As measured, Rb3SiF7 (P4/mbm) has a volume of 16.77 Å³/atom (diffraction). We ran r²SCAN on cubic Rb3SiF7 (Pm-3m) and found that its atomic volume is 17.6 Å3/atom.
When rhombohedral Li3Mo2N4 (R-3m) is calculated with r²SCAN, the formation energy per atom is -0.64 eV/atom.
We ran r²SCAN on rhombohedral Li2AgGe (R-3m) and found that its calculated density is 5.31 g/cm3, its energy relative to the most stable decomposition products is -34 meV atom⁻¹, its cohesion energy is 2.80 eV/atom and its density of states at the Fermi level is 0.14 per eV per atom.
When orthorhombic TlHgCl3 (Pnma) is calculated with r2SCAN+rVV10, the calculated density is 6.34 g/cm3, the energy relative to the most stable decomposition products is -15 meV atom⁻¹ and the cohesion energy is 2.43 eV/atom.
When orthorhombic Sc4OsC4 (Pmmm) is calculated with r²SCAN, the formation energy per atom is -0.44 eV/atom.
When LiVN2 (Pna21) is calculated with HSE06, the formation energy per atom is -0.91 eV/atom.
We ran PBE on Cs2BeSiS4 (C2) and found that its formation energy per atom is -1.16 eV/atom.
When trigonal Ta3C2Te2 (P-3m1) is calculated with r2SCAN+rVV10, the calculated density is 11.55 g/cm3, the energy relative to the most stable decomposition products is 98 meV atom⁻¹, the cohesion energy is 7.00 eV/atom and the density of states at the Fermi level is 0.35 per eV per atom.
We ran r²SCAN on AcPaO4 (C2/c) and found that its formation energy per atom is -3.91 eV/atom.
Experimentally, UPSe (P4/nmm) has a volume of 21.30 Å³/atom (diffraction). When tetragonal UPSe (P4/nmm) is calculated with r²SCAN, the atomic volume is 21.8 Å3/atom.
We ran r2SCAN+rVV10 on orthorhombic TaTcTe4 (Pmma) and found that its formation energy per atom is -0.37 eV/atom.
Measurements on CaO (lime, Fm-3m) find a formation enthalpy of -3.2911 eV/atom (298 K, calorimetry). We ran r²SCAN on hexagonal burnt lime (P63/mmc) and found that its formation energy per atom is -3.13 eV/atom.
When monoclinic MnVO3 (Cc) is calculated with r²SCAN, the site magnetic moment (max.) is 3.76 μB, the magnetic polarization J is 1.37 T, the Fermi-level spin polarization magnitude is 100 % and the lowest energy among non-FM spin configurations, referenced to FM is 14 meV per magnetic atom.
When monoclinic BiSc3Te3 (P21/m) is calculated with r²SCAN, the calculated density is 5.77 g/cm3, the energy relative to the most stable decomposition products is 27 meV atom⁻¹ and the cohesion energy is 4.27 eV/atom.
We ran r²SCAN on SrMnOS (P63mc) and found that its net magnetization is 0.00 μ_B/atom.
When LiRa2IO6 (Fm-3m) is calculated with r²SCAN, the atomic volume is 14.7 Å3/atom.
When cubic CeNi4In (F-43m) is calculated with r²SCAN (remark: the magnetic order is undecided), the net magnetization is 0.06 μ_B/atom.
We ran HSE06 on tetragonal Na2ZnSiS4 (I-4) and found that its calculated electronic band gap is 4.43 eV.
We ran r2SCAN+rVV10 on orthorhombic V2Ni3Sb3 (Imm2) and found that its calculated density is 7.46 g/cm3, its energy relative to the most stable decomposition products is 30 meV atom⁻¹, its cohesion energy is 4.37 eV/atom and its density of states at the Fermi level is 0.50 per eV per atom.
We ran PBE on hexagonal La2Fe2I (P63/mmc) and found that its calculated density is 6.57 g/cm3, its energy relative to the most stable decomposition products is -39 meV atom⁻¹, its cohesion energy is 4.41 eV/atom and its density of states at the Fermi level is 0.58 per eV per atom.
As measured, CdGeO3 (diopside type, C2/c) has a density of 5.7 g/cm³ (direct density measurement). When cadmium metagermanate ilmenite (R-3) is calculated with r2SCANh, the calculated minimum direct band gap is 3.42 eV, the calculated density is 6.91 g/cm3 and the energy relative to the most stable decomposition products is 14 meV atom⁻¹.
We ran r2SCAN+rVV10 on trigonal GdIBr (P-3m1) and found that its calculated electronic band gap is 0.81 eV.
We ran DD-r2SCANH with spin-orbit coupling on monoclinic Lu2SbO3Br3 (C2/m) and found that its calculated electronic band gap is 3.47 eV.
When tetragonal Rb2CoPdF6 (P4/mmm) is calculated with r2SCAN+U, the net magnetization is 0.00 μ_B/atom.